Simulation summary

Ta2S (C2/m)
functional: DFT-r2SCAN
volume: 17.4 Å³ per atom
lab value: Ta2S (Pbcm): volume = 17.35 Å³/atom (diffraction)

ZnCr2Te4 (Fd-3m)
functional: DFT-r2SCAN
volume: 26.5 Å³ per atom

AcAs (Fm-3m)
functional: DFT-r2SCAN
volume: 33.4 Å³ per atom

Ni2MnTi3(AsO4)6 (R3)
functional: r2SCAN+U
volume: 13.3 Å³ per atom

LiNi4Si (Cmmm)
functional: DFT-r2SCAN
volume: 10.3 Å³ per atom

Sn3Se2S2 (C2/m)
functional: optB86b-vdW
volume: 26.8 Å³ per atom

vanadium monosulfide (P63/mmc)
functional: DFT-r2SCAN
volume: 15.7 Å³ per atom
lab value: volume = 14.21 Å³/atom (diffraction)

Sr3CdO4 (R-3c)
functional: DFT-r2SCAN
volume: 16.5 Å³ per atom

MgAlCrO4 (Imma)
functional: DFT-r2SCAN
volume: 9.9 Å³ per atom

MgNiIr (Imma)
functional: DFT-r2SCAN
volume: 14.4 Å³ per atom

Mg5TeSe4 (I-4m2)
functional: r2SCAN+rVV10
volume: 27.4 Å³ per atom

Dy3Pt5Ga6 (Immm)
functional: DFT-r2SCAN
volume: 17.7 Å³ per atom

Ca2ZnGa7 (C2)
functional: DFT-r2SCAN
volume: 19.4 Å³ per atom

MgInGaO4 (P4122)
functional: DFT-r2SCAN
volume: 11.2 Å³ per atom

HfZr3C4 (R-3m)
functional: DFT-r2SCAN
volume: 12.9 Å³ per atom

CaLaMgTaO6 (P21)
functional: DFT-r2SCAN
volume: 12.3 Å³ per atom